First-principles data

At the GAM level, V3PtN [Pm-3m, #221] shows a minimum optical phonon frequency ω_min at the Γ point (imaginary modes negative) of 142.3 1/cm.
According to HSE06 hybrid DFT, YGaOSe2 [P4/nmm] (on the lattice of YInOSe2) has a computed Eg of 1.45 eV.
According to r2SCAN meta-GGA, Ga3AlAs3Sb [Amm2] has an average electron effective mass of 0.10 mₑ.
According to GAM, CaCu2In [P4/mmm, #123] (remark: without LO-TO splitting) has a highest-frequency Γ mode without LO–TO splitting of 230 1/cm.
According to DFT-LDA, Ba6SrMg2Ca3 [Imm2] (remark: doubtful: it includes the strain energy of another functional's geometry) has an enthalpy of formation of 0.03 eV atom⁻¹.
According to GGA-PBEsol, B2NP [P-4m2, #115] (-1% (001) biaxial strain) has a volume of 8.5 Å3/atom.
At the r2SCAN+SOC level, RbPbH2 [C2, #5] shows an average electron effective mass of 0.39 mₑ.
According to PET-MAD-S 1.6 (machine-learned potential), cristobalite-type boron arsenate (-2.4% (110) biaxial strain) has a volume of 11.1 Å3/atom. Experiment gives unstrained BAsO4 (I-4) a volume of 11.26 Å³/atom (diffraction).
According to EAM (force field), Co2Al3 [P-3m1, #164] (remark: without LO-TO splitting) has a highest-frequency Γ mode without LO–TO splitting of 337 1/cm.
According to HSE06 hybrid DFT, AlNb2Mo3 [Cmmm, #65] has a minimum optical phonon frequency ω_min at the Γ point (imaginary modes negative) of 117.6 1/cm.
According to PBEsol+SOC, TiRhCu2 [I4/mmm, #139] has a density of electronic states g(E) within roughly 0.2 eV on either side of the Fermi level of 0.406 states/eV per atom and an average Fermi velocity of 3.965 10⁵ m/s.
According to PET-OMat-S (machine-learned potential), Sn2Ge2S3Se [Cm, #8] (remark: without LO-TO splitting) has a highest-frequency Γ mode without LO–TO splitting of 235 1/cm.
At the r2SCAN meta-GGA level, Ag3SbS2Te2 [C2, #5] shows a minimum optical phonon frequency ω_min at the Γ point (imaginary modes negative) of 23.69 1/cm.
At the r2SCAN meta-GGA level, Cu2ZnSiO4 [C2/m, #12] shows an εs of 10.1.
According to GGA-PBEsol, SrCaLi2P2 [P-3m1, #164] has an elastic Debye temperature θD of 457.0 K.
According to BEEF-vdW, MgSbO2F [P21/m, #11] has a volume of 14.4 Å3/atom.
At the r2SCAN+D3(BJ) level, Ba2LuO3Br [P4/nmm, #129] shows an orientationally averaged effective hole mass (harmonic average) of 1.525 mₑ.
According to GGA-PBEsol, Mo4InB2P [P-6m2] has a density of electronic states g(E) within roughly 0.2 eV on either side of the Fermi level of 0.474 states/eV per atom, a Hill-averaged shear modulus GH of 114.5 GPa, a VRH Young's modulus of 289.5 GPa, a single-crystal elastic constant C11 of 331.0 GPa, a single-crystal elastic constant C12 of 99.83 GPa and a single-crystal elastic constant C13 of 161.1 GPa.
At the DFT-LDA level, TiHfZn4 [F-43m, #216] (in the TiNbZn4 lattice) (remark: doubtful: differences from other cells or methods may come from unequal k-meshes, smearings or other settings) shows a largest on-site spin moment of 0.671 μ_B.
According to PET-MAD-S 1.6 (machine-learned potential), AlB3P2Sb2 [Cmm2, #35] (pressure: 6 GPa) (remark: without LO-TO splitting) has a highest-frequency Γ mode without LO–TO splitting of 670 1/cm.
At the DD-RSH-CAM level, Ca3Al2Te6 [R3, #146] (-1% (0001) biaxial strain) shows a computed direct band gap of 1.920 eV.
According to GGA-PBEsol, Rb3NbSe4 [I-43m, #217] has a density of 3.961 g/cc, a mean nearest-neighbor separation of 2.766 Å, a lattice constant a of 8.231 Å and a mean distance d_avg of the 4 nearest atoms from the Rb site of 3.361 Å.
At the HSE06 hybrid DFT level, Ca2MgRu2 [Immm] (remark: without LO-TO splitting) shows a highest-frequency Γ mode without LO–TO splitting of 322 1/cm.
At the r2SCAN meta-GGA level, CsRbAu2 [P4/mmm, #123] shows an enthalpy of formation of -0.34 eV atom⁻¹.